V$_{2}$WHf$_{2}$Se$_{10}$ in P-3m1, trigonal / LDA (remark: doubtful) / modulus of rigidity (Hill average): 34.41 GPa / VRH-averaged elastic modulus E: 82.44 GPa / c$_{11}$: 125.9 GPa / c$_{12}$: 15.81 GPa / c$_{13}$: 23.93 GPa / c$_{33}$: 55.27 GPa
hcp Rh in P63/mmc / r²SCAN+rVV10 / V/N: 13.7 A^3/atom; vs experiment: Rh (Fm-3m): volume 13.75 Å³/atom (diffraction)